Simulation summary

Compound	Symmetry	measured	Theory	Incompressibility [GPa]
Bi8In4Nb3TcO28	No. 1	-	DFT (r2SCAN)	91
GeVO2	No. 166	-	DFT (r2SCAN)	129
Th3Pd4	No. 148	-	r2SCAN+rVV10	115
CaC2-type GdC2	-	-	DFT (r2SCAN)	113
Zn4SeS3	I-42m	-	r2SCAN+rVV10	78
Mn4Ta2O9	No. 165	bulk modulus 153.3 GPa (powder, high-pressure synchrotron XRD)	r2SCAN+U	159
Nb3Rh	Pm-3n	-	r2SCAN+rVV10	218
Mo2N	I41/amd	Mo2N (phase not stated): bulk modulus 301 GPa	DFT (PBEsol)	320
Y10Sn3Sb3	P-62m	-	r2SCAN+rVV10	70
Sb(TeO3)Cl	Pnma	-	r2SCAN+D4	33
Cu21Ag19	No. 1	-	DFT (r2SCAN)	126
Ca2PtCu	P21/m	-	DFT (r2SCAN)	53
Co2MnAl	No. 123	-	DFT (r2SCAN)	171
ZrPt8	No. 139	-	DFT (r2SCAN)	255
Hf2Zr2N3	No. 166	-	DFT (r2SCAN)	228
La3Bi2Se	No. 164	-	r2SCAN+rVV10	59